At the DFT-r2SCAN level, a neutral zinc-site vacancy (V_Zn) in SrMg2Zn2In2 in R-3m (49 atoms per supercell) shows a mean outward relaxation of the nearest neighbours around the defect of -0.077 angstrom and a maximum host-atom displacement of 0.089 angstrom. At the DFT-PBEsol level, a (10-11) slab of SrRu2O6 in P6_3/mcm (8.3 Å thick) shows a calculated energy gap of 0.00 eV. As measured, bulk SrRu2O6 (P-31m) has a band gap of 0.4 eV (single crystal, 10 K, Ru L3 RIXS). At the DFT-PBEsol level, lithium replacing copper (Li_Cu) in TaCo4Cu in F-43m (substitution level 1/4) shows a substitution energy E_sub of 0.14 eV. At the DFT-r2SCAN level, bismuth replacing antimony (Bi_Sb) in RhGaSb in F-43m (substitution level 1/8) shows a DOS within ~0.4 eV of EF of 0.378 states/eV per atom. At the DFT-HSE06 level, Sc5Rh2Au in Fmmm shows a DOS within ~0.4 eV of EF of 0.625 states/eV per atom. At the r2SCAN+D3(BJ) level, a neutral sulfur-site vacancy (V_S) (site 4 of 10) in NbTi2Mo2S10 in Cm (30 atoms per supercell) shows a DOS within ~0.4 eV of EF of 0.406 states/eV per atom. According to DFT-r2SCAN, SrCo2Ga2 in I4/mmm has a cell volume per atom of 17.9 Å^3/atom. According to DFT-r2SCAN, the (100) surface of MgAuCu2 in I4/mmm (7.7 Å film) has a mean nearest-neighbour distance of 2.628 angstrom, an extent of the slab's atomic coordinates along the surface normal of 6.053 angstrom and a shortest nearest-neighbor distance of 2.586 angstrom. According to PET-MAD-S 1.6 (machine-learned potential), Ag2AuNTe4 in P-421m (remark: doubtful: it relaxed to a cell whose proportions differ from the given one's by over 8%) has an incompressibility of 52 GPa. At the DFT-PBEsol level, Ca2W2N5 in C2/m shows a ΘD (elastic) of 384.3 K. At the DFT-HSE06 level, CdZn2SSe2 in I-4m2 shows a lattice parameter along the a axis of 4.053 angstrom, a c lattice constant of 17.40 angstrom, a ρ of 5.034 g/cc, a mean nearest-neighbour distance of 2.456 angstrom and a shortest nearest-neighbor distance of 2.392 angstrom. According to DFT-r2SCAN, the (100) surface of Sr2HgAsSb in Cmc21 (9.2 Å film) has an electron affinity of 2.85 eV. According to DFT-r2SCAN, a neutral native yttrium interstitial (Y_i) in Y3AlO6 in R-3 (40 atoms per supercell) has a maximum host-atom displacement of 0.770 angstrom. According to r2SCAN+rVV10, a (110) slab of ZrGeO4 in I4_1/amd (11.9 Å thick) has an electron affinity of 3.76 eV. At the HISS level, a (110) slab of Hg2SSe in I-42d (8.5 Å thick) shows an ionization potential (IP) of 6.22 eV. At the DFT-HSE06 level, a neutral yttrium-site vacancy (v_Y) (6-fold site) in Y3VO7 in C222_1 (44 atoms per supercell, pure elements as reference) shows a formation enthalpy of 14.22 eV. According to r2SCAN+SOC, a (0001) slab of Pt3Te8 in R-3 (10.8 Å thick) (remark: doubtful: it includes the strain energy of another functional's geometry) has a γ_surf of 0.35 J/m². At the rVV10 level, an isolated sheet of C3NH5Br in P-1 (2 monolayers) shows a cleaving energy of 0.37 J/m². According to DFT-r2SCAN, Zr2Ti3VC6 in P4/mmm has a DOS within ~0.4 eV of EF of 0.262 states/eV per atom. At the r2SCAN+rVV10 level, a (100) slab of MnPdNiGa in I-4m2 (9.5 Å thick) shows a work function of 4.44 eV. At the DFT-r2SCAN level, a (100) film of Au2Cu8Ge (about 13 Å thick (on the ordered crystal's own axes), with Pt for the outermost Au) shows a work function of 5.01 eV. At the r2SCAN+rVV10 level, Sn3Sb6Te7Se5 in P1 shows a ρ of 6.167 g/cc, a mean nearest-neighbour distance of 2.930 angstrom, a lattice parameter along the a axis of 7.334 angstrom, a b-axis lattice constant of 7.344 angstrom, a c lattice constant of 13.91 angstrom and a mean bond length at the Te site for 3-fold coordination of 3.039 angstrom. According to DFT-HSE06, fluorine replacing carbon (F_C) (site 3 of 5) in HfZr3MoC5 in R3m (substitution level 1/15) has a DOS within ~0.4 eV of EF of 0.201 states/eV per atom. According to PBEsol+D3, a (100) slab of AuGa in Pnma (9.1 Å thick) (remark: doubtful) has a DOS within ~0.2 eV of EF of 0.338 states/eV per atom. At the HISS level, a (100) slab of TiRhPtZn in I-4m2 (4.0 Å thick) shows a calculated energy gap of 0.00 eV. According to DFT (LDA), aluminum replacing silicon (Al_Si) (next to 3 Hf, 1 Si and 5 Ti) in Hf2Ti3Si4 in P2_1/c (doped with 12.5% aluminum) has a DOS within ~0.4 eV of EF of 0.673 states/eV per atom. According to HISS, a (100) slab of LaNiAgSi2 in P4/nmm (8.3 Å thick) has a work function of 3.99 eV. According to SOGGA, a (11-20) slab of Mg2Zn3Se4Te in R3m (6.2 Å thick) has an electron affinity of 3.61 eV. At the DFT-HSE06 level, a neutral Se vacancy (site 4 of 5) in Be2Zn3Se5 in R3m (40-atom cell) shows a calculated widest band gap in the vicinity of the Fermi level of 1.798 eV and a calculated energy gap between occupied and unoccupied states of 1.798 eV. At the MACE-MPA-0 (machine-learned potential) level, MgTi2Ir2 in P4/mbm shows a c44 of 47.88 GPa, a Poisson's ratio νH in the Hill approximation of 0.366, a speed of sound (longitudinal, polycrystalline) of 4.379 km s⁻¹, a transverse elastic wave velocity in the polycrystal of 2.010 km s⁻¹ and a ΘD (elastic) of 265.9 K. According to vdW-DF-cx, the (110) surface of Zr8N2O3 in C2/m (16.4 Å film) has a calculated energy gap of 0.00 eV. According to PET-OMat-S (machine-learned potential), Ni4In2Sn5Bi in P-42m has a G_VRH of 26.65 GPa, a VRH-averaged elastic modulus E of 71.37 GPa, a frequency of the highest optical mode at Γ in the computed cell of 174.9 cm-1, a formation energy referenced to the P42/mcm phases of Ni2InSn3 and Ni2InBi3 of 16.17 meV per atom, a Poisson's ratio νH in the Hill approximation of 0.339 and a speed of sound (longitudinal, polycrystalline) of 3.625 km s⁻¹.